Crystal & Symmetry & System & Theory & Remark & Result & experiment \\
\hline
NbRuO$_{4}$ & Cmmm & - & LDA & - & average DOS within approximately ±0.2 eV of the Fermi level 0.666 states/eV per atom; spin polarisation near the Fermi level -37.37 %; largest local magnetic moment (spin contribution) 0.598 μ_B & - \\
Ga$_{2}$NSb & P3m1 & keeping the Ga$_{2}$NAs lattice & PBE & - & average DOS within approximately ±0.2 eV of the Fermi level 0.273 states/eV per atom; mean Fermi speed 5.171 10⁵ m/s & - \\
CaCu5-type Co$_{5}$La & P6/mmm & - & PBEsol & - & average DOS within approximately ±0.2 eV of the Fermi level 1.586 states/eV per atom; spin polarisation near the Fermi level -79.66 %; largest local magnetic moment (spin contribution) 1.450 μ_B & ordered moment 1.6 μB (for Co, 293 K, time-of-flight neutron powder diffraction) \\
GeSb2Se2Te2 & R-3m & - & PBEsol & - & average DOS within approximately ±0.2 eV of the Fermi level 0.430 states/eV per atom & - \\
α-tantalum & - & - & LDA & - & average DOS within approximately ±0.2 eV of the Fermi level 1.281 states/eV per atom; mean Fermi speed 6.320 10⁵ m/s & - \\
Sm2CuO4 & I4/mmm & on the lattice of La2CuO4 & PBEsol & - & average DOS within approximately ±0.2 eV of the Fermi level 1.864 states/eV per atom; spin polarisation near the Fermi level 95.12 %; largest local magnetic moment (spin contribution) 5.017 μ_B & unstrained Sm2CuO4 (layered cuprate, I4/mmm): ordered moment 0.37 μB (for Sm) \\
ordered W$_{0.25}$Mo$_{0.75}$C & Pmm2 & biaxially strained by +2.4% in the (001) plane & PBE & - & average DOS within approximately ±0.2 eV of the Fermi level 0.205 states/eV per atom; ΔE vs. the undeformed cell 28.17 meV/atom; mean in-plane stress (negative in compression) 17.38 GPa & - \\
Co2PdPtCu4 & P4mm & - & PW91 & - & average DOS within approximately ±0.2 eV of the Fermi level 0.743 states/eV per atom; spin polarisation near the Fermi level -50.26 %; largest local magnetic moment (spin contribution) 1.807 μ_B & - \\
CuMgNCl & I-4m2 & - & PBEsol & - & average DOS within approximately ±0.2 eV of the Fermi level 0.768 states/eV per atom & - \\
thallium gallium telluride (TlGaTe$_{2}$) & P4/mmm & - & LDA & - & average DOS within approximately ±0.2 eV of the Fermi level 0.574 states/eV per atom; mean Fermi speed 5.067 10⁵ m/s & - \\
Ti$_{3}$LiS$_{6}$ & P-3m1 & - & PBEsol & - & average DOS within approximately ±0.2 eV of the Fermi level 0.357 states/eV per atom & - \\
tungsten digermanide (WGe$_{2}$) & I4/mmm & external pressure of 3 GPa & PBE & - & average DOS within approximately ±0.2 eV of the Fermi level 0.302 states/eV per atom; mean Fermi speed 4.684 10⁵ m/s & - \\
Fe$_{2}$Mo$_{2}$NbSc & Imm2 & uniaxial strain ε = +0.5% along [010] & TPSS & - & average DOS within approximately ±0.2 eV of the Fermi level 0.994 states/eV per atom & - \\
Hf$_{2}$ZrC$_{2}$Si & P3m1 & biaxially strained by -2.4% in the (0001) plane & PBE & - & average DOS within approximately ±0.2 eV of the Fermi level 0.265 states/eV per atom & - \\
In2NSb & P3m1 & - & r²SCAN+D4 & - & average DOS within approximately ±0.2 eV of the Fermi level 0.331 states/eV per atom; mean Fermi speed 5.104 10⁵ m/s & - \\
TlLa$_{3}$ & Pm-3m & biaxially strained by -2.4% in the (001) plane & r2SCAN & - & average DOS within approximately ±0.2 eV of the Fermi level 1.261 states/eV per atom; mean Fermi speed 2.865 10⁵ m/s; ΔE vs. the undeformed cell 5.795 meV/atom; mean in-plane stress (negative in compression) -1.456 GPa & - \\
MnCoO$_{3}$ & R-3 & biaxially strained by +1.6% in the (0001) plane & LDA (VWN) & not the ground state & average DOS within approximately ±0.2 eV of the Fermi level 1.061 states/eV per atom; spin polarisation near the Fermi level -41.19 %; largest local magnetic moment (spin contribution) 2.506 μ_B & - \\
CuAu I & - & - & MS2 & - & average DOS within approximately ±0.2 eV of the Fermi level 0.282 states/eV per atom; mean Fermi speed 9.568 10⁵ m/s & - \\
Ta2NbMo2C5 & I4/mmm & - & r2SCAN & - & average DOS within approximately ±0.2 eV of the Fermi level 0.385 states/eV per atom & - \\
CoRe$_{6}$Mo & P-6m2 & biaxially strained by +1% in the (11-20) plane & PBEsol & doubtful: the average over energy may be far from the value at the Fermi level itself, and can even change the other way & average DOS within approximately ±0.2 eV of the Fermi level 0.857 states/eV per atom & - \\
niobium disulfide (NbS$_{2}$) & - & two-dimensional (2D) nanosheet, uniaxial ΔL/L$_{0}$ = -1.5% along the in-plane direction orthogonal to a shortest lattice vector & LDA & - & average DOS within approximately ±0.2 eV of the Fermi level 0.857 states/eV per atom & - \\
PdS & P63mc & - & PBEsol & - & average DOS within approximately ±0.2 eV of the Fermi level 0.904 states/eV per atom; mean Fermi speed 4.204 10⁵ m/s & - \\
Sn2C3Si3 & P3m1 & at 2 GPa & r2SCAN & - & average DOS within approximately ±0.2 eV of the Fermi level 0.070 states/eV per atom & - \\
Cu$_{2}$NF & P-4m2 & uniaxial strain ε = +3.6% along [110] & PBE & - & average DOS within approximately ±0.2 eV of the Fermi level 0.341 states/eV per atom; mean Fermi speed 3.390 10⁵ m/s; ΔE vs. the undeformed cell 1.430 meV/atom; uniaxial tensile stress (negative in compression) 1.149 GPa & - \\